DFT results

compound  space group  system  theory  remark  result  experimental value
CdCu2SiO4  C2/m  -  HSE06  -  volume 11.6 Å³/atom  -
Ga3AlAs3N  R3m  -  r2SCAN  -  mass per unit volume 4.992 g cm⁻³; mean nearest-neighbour distance 2.247 Å; a 3.833 Å; lattice constant c 37.24 Å; average distance from the N site to its 4 nearest neighbors 2.171 Å  -
Ga3Hg3Sb2AsTe3  Cm  -  PBEsol  doubtful: it relaxed to a cell whose proportions differ from the given one's by over 8%  volume 30.2 Å³/atom  -
In2PBi  I-42d  -  r2SCAN  -  enthalpy of formation -0.19 eV atom⁻¹  -
Ti2Si3C5  I-4m2  -  PBEsol  -  enthalpy of formation -0.14 eV atom⁻¹  -
Fe2YP2  I4/mmm  -  PBEsol  -  C33 228.2 GPa; C44 132.4 GPa; isotropic Poisson ratio (VRH) 0.205; polycrystalline longitudinal sound velocity 7.200 km s⁻¹; aggregate shear-wave velocity V_S 4.388 km s⁻¹; Debye temperature from elastic constants 607.2 K  -
ordered Mg2In0.5Ga0.5SbN4  Pm  -  PBEsol  doubtful  static k value 10.2  -
LuCuO2  R-3m  -1% biaxial strain in the (10-10) plane  B3PW91  -  calculated E_g (direct) 4.512 eV  -
Cu3TlS2  C2/m  -  LDA  -  enthalpy of formation -0.32 eV atom⁻¹  formation enthalpy = -145.8 kJ/mol (298 K, EMF)
ScGaN2  R3m  -  MS1  -  calculated VBM–CBM gap 2.30 eV  -
MgTaAu2  P4/mmm  -  LAK  -  enthalpy of formation -0.16 eV atom⁻¹  -
TiIn2CaO6  R3  -  MACE-MPA-0+D3(BJ) (machine-learned potential)  -  volume 12.6 Å³/atom  -
Ba2Lu2O5  P4/mmm  -1.5% biaxial strain in the (001) plane  r2SCAN+D4  -  strain energy 5.993 meV per atom; mean in-plane normal stress in the tension-positive convention -3.772 GPa  -
PdAl2  Fm-3m  +4.5% shear strain between [110] and [001]  rSCAN  -  density of states within about 0.2 eV of the Fermi energy 0.368 states/eV per atom; mean Fermi speed 10.89 10⁵ m/s; strain energy 4.022 meV per atom; shear stress σ_s 1.799 GPa  -
ordered PbGe0.25Sn0.75  Cmm2  -  r2SCAN  -  min. optical phonon freq. at Γ (imag. as negative) 13.60 cm-1  -
NiSr2BaO4  C2/c  -  r2SCAN+rVV10  -  highest spin moment of any atom 1.379 Bohr magnetons  -
YLaO3  P-6m2  -  r2SCAN  -  average ε_∞ 3.373; directionally averaged long-wavelength refractive index 1.836; birefringence n_∥ − n_⊥ relative to the optic axis 0.223  -
ZnAuZr2  Pmmm  -  OFR2  -  enthalpy of formation -0.39 eV atom⁻¹  -
Ag2HgGeSSe3  Cm  +0.5% biaxial strain in the (001) plane  PET-OMAD-S (machine-learned potential)  -  strain energy 0.180 meV per atom; mean in-plane normal stress in the tension-positive convention 0.224 GPa  -
Ca2CdRbCsO4  Cm  -  r2SCAN  -  calculated E_g (direct) 2.180 eV  -
BiMgBaF  P4/nmm  under biaxial strain of +2% in the (001) plane  PBE0  -  calculated E_g (direct) 2.213 eV  unstrained BiMgBaF (LaOAgS-type (1111) tetragonal, P4/nmm): band gap = 0.9 eV (powder, diffuse reflectance)
GeSiO4  Cmmm  -  rigid-ion Morse (force field)  -  volume 8.9 Å³/atom  -
β-PbO2  -  under uniaxial strain of +1.5% in the [100] direction  MACE-MPA-0 (machine-learned potential)  -  volume 14.9 Å³/atom  unstrained PbO2 (P42/mnm): volume = 13.87 Å³/atom (diffraction)
BaLi4N2  I41/amd  -  LDA  -  calculated VBM–CBM gap 0.73 eV  -
ordered W0.5Mo0.5S2  P-6m2  under uniaxial strain of -3% in the [11-20] direction  r2SCAN+D3(BJ)  without LO-TO splitting  maximum zone-center phonon frequency (no LO-TO splitting) 479 cm-1  -
KBaSeBr  P4/mmm  -  HSE06+BSE  -  lowest direct exciton binding energy 0.617 eV; lowest optically allowed excitonic transition energy 2.633 eV; index of refraction at 589 nm (excitons included) 2.261  -
FeLaSr2O6  Fm-3m  -  HSE06  not the ground state  highest spin moment of any atom 2.826 Bohr magnetons  -
Ag  Fm-3m  +1.5% biaxial strain in the (111) plane  r2SCAN  -  resistivity–mean free path product in the basal plane 8.699 10⁻¹⁶ Ω m²; ρ_0λ along c 8.421 10⁻¹⁶ Ω m²; strain energy 3.615 meV per atom; mean in-plane normal stress in the tension-positive convention 2.362 GPa  -
Li3H3I2ClBr3  Cm  under biaxial strain of -0.5% in the (001) plane  HSE06  -  calculated E_g (direct) 5.213 eV  -
AlLiCs2Cl6  Fm-3m  external pressure of 0.5 GPa  GW (G₀W₀@HSE06)  -  calculated VBM–CBM gap 7.08 eV  -
In3AlS6  R3  -  MACE-MPA-0 (machine-learned potential)  -  enthalpy of formation -0.63 eV atom⁻¹  -
K2Y2Se3S  Cm  -  PBEsol  doubtful: it relaxed to a cell whose proportions differ from the given one's by over 8%  enthalpy of formation -1.78 eV atom⁻¹  -